Computed values

Heusler MnNi2Ge (Fm-3m); PBEsol; lattice parameter a 5.715 Å; volumetric mass density 8.716 g/cm³; avg. NN distance r_NN 2.475 Å; shortest interatomic distance 2.475 Å [measured: a = 5.822 Å (L2_1 Heusler, cubic, 300 K, x-ray diffraction)]
SnSi11 (Cm), Ga_{Si} (site 3 of 11), 1 out of 33; PBE; lattice parameter a 17.32 Å; length of lattice vector b 3.880 Å; length of lattice vector c 7.905 Å; avg. dopant–NN distance (4 neighbors) 2.506 Å; relative change in mean atomic volume 0.175 %
beta-cristobalite silicon(IV) oxide (I-42d), Ge_{Si}, 1 out of 8; PBE; lattice parameter a 5.031 Å; length of lattice vector c 7.424 Å; avg. dopant–NN distance (4 neighbors) 1.748 Å; relative change in mean atomic volume 0.101 %
Ti2TaNbRu4 (P4/mmm), Hf_{Ti} (site 1 of 2), dopant: Hf, 25%; r2SCAN; lattice parameter a 4.432 Å; length of lattice vector c 6.273 Å; avg. dopant–NN distance (8 neighbors) 2.745 Å; relative change in mean atomic volume 1.793 %
rock-salt barium monosulfide; PBEsol; lattice parameter a 6.343 Å; volumetric mass density 4.410 g/cm³; avg. NN distance r_NN 3.171 Å; shortest interatomic distance 3.171 Å [measured: a = 6.384 Å, density = 4.25 g/cm³ (given as specific gravity)]
Pb3SnTe4 (P4/mmm); PBEsol; lattice parameter a 4.520 Å; length of lattice vector c 12.79 Å
rhombohedral B13C2; r2SCAN; lattice parameter a 5.648 Å; length of lattice vector c 12.09 Å [measured: a = 5.67, c = 12.19 Å (rhombohedral, hexagonal axes)]
Ba3Zr2HfO9 (P-3m1), In_{Ba} (site 2 of 2), 1 out of 6; PBE; lattice parameter a 5.969 Å; length of lattice vector c 7.274 Å; avg. dopant–NN distance (12 neighbors) 2.974 Å; relative change in mean atomic volume -0.538 %
SnSi3CGe3 (Cm), Bi_{Sn}, 1 out of 4; PBE; lattice parameter a 7.830 Å; length of lattice vector b 7.720 Å; length of lattice vector c 6.550 Å; mean distance between the dopant and the closest atom 2.473 Å; relative change in mean atomic volume 1.054 %
Ta2NbC3 (C2/m); PBEsol; lattice parameter a 13.71 Å; length of lattice vector b 3.142 Å; length of lattice vector c 6.286 Å; volumetric mass density 12.37 g/cm³; avg. NN distance r_NN 2.212 Å; β angle of the conventional unit cell 103.3 deg
Ta2V (I4/mmm); PBEsol; lattice parameter a 3.169 Å; length of lattice vector c 9.637 Å
MoSiC2 (P3m1), Fe_{Mo} (site 2 of 2), 1 out of 8; PBE; lattice parameter a 3.110 Å; length of lattice vector c 10.90 Å; avg. dopant–NN distance (4 neighbors) 1.906 Å; relative change in mean atomic volume -1.653 %
ordered Hf0.5Zr0.5C (R-3m); PBEsol; lattice parameter a 3.280 Å; length of lattice vector c 16.06 Å
indium monochloride (Cmcm); r2SCAN; lattice parameter a 4.291 Å; length of lattice vector b 12.34 Å; length of lattice vector c 4.445 Å; volumetric mass density 4.241 g/cm³; avg. NN distance r_NN 2.820 Å; shortest interatomic distance 2.820 Å [measured: density = 4.18 g/cm³ (red, 298 K)]
Ga2Al2P3Sb (R3m), Te_{Sb}, 1 out of 4; LDA; lattice parameter a 3.956 Å; length of lattice vector c 38.68 Å; avg. dopant–NN distance (4 neighbors) 2.652 Å; relative change in mean atomic volume -0.006 %
ordered Si0.5Sn0.5 (P1), B_{Si} (site 4 of 4), 1 out of 16; r2SCAN; lattice parameter a 4.156 Å; length of lattice vector b 7.310 Å; length of lattice vector c 7.317 Å; avg. dopant–NN distance (4 neighbors) 2.284 Å; relative change in mean atomic volume -2.752 %